Computed values

When monoclinic SnSSe in C2/m, no. 12 is calculated with DFT (LDA), the theoretical electronic band gap is 0.79 eV. Measurements on SnSSe (alloy, P-3m1) find a band gap of 1.59 eV (nanostructure, diffuse reflectance).
We ran AM05 on c-boron monoarsenide and found that its theoretical electronic band gap is 1.11 eV. Experimentally, it has a band gap of 1.82 eV (zincblende).
We ran optB86b-vdW on the (100) surface of orthorhombic Ge2SiC in Pmn2_1, no. 31 (film 9.3 angstroms in thickness) and found that its theoretical electronic band gap is 0.00 eV.
When the (001) surface of monoclinic GeSiN2O in P2_1, no. 4 (film 9.7 angstroms in thickness) is calculated with HSE06@PBE, the theoretical electronic band gap is 3.96 eV.